| Compound | Symmetry | Case | Functional | Volume [Å³ per atom] | lab value |
|---|---|---|---|---|---|
| LaLuS2 | R3m | - | PBEsol | 21.8 | - |
| ScCuSi | P63/mmc | +1.6% biaxial strain in the (0001) plane | r2SCAN | 16.1 | - |
| InAlN2 | R-3m | external pressure of 5 GPa | r²SCAN-L | 10.2 | - |
| hcp Co | - | under uniaxial strain of -2% in the [1-100] direction | r2SCAN | 10.6 | unstrained Co (P63/mmc): volume = 11.07 Å³/atom (diffraction) |
| La3Zn2Ga | P4/mmm | - | r²SCAN+SOC | 26.6 | - |
| Zr4RuAlC2 | P-6m2 | - | r2SCAN | 16.5 | - |
| NiAuSn4 | P4/mmm | - | HSE06 | 22.6 | - |
| TaV2 | I4/mmm | - | HSE06 | 14.8 | TaV2 (Fd-3m): volume = 15.29 Å³/atom (diffraction) |
| Nb3Ni | Pm-3n | - | LDA | 15.6 | - |
| Ti2GaSn | I-4m2 | - | LDA | 16.6 | - |
| Nb2W | P-3m1 | - | PET-MAD-S 1.6 (machine-learned potential) | 17.3 | - |
| VSi | P2_13 | - | TPSS | 13.0 | - |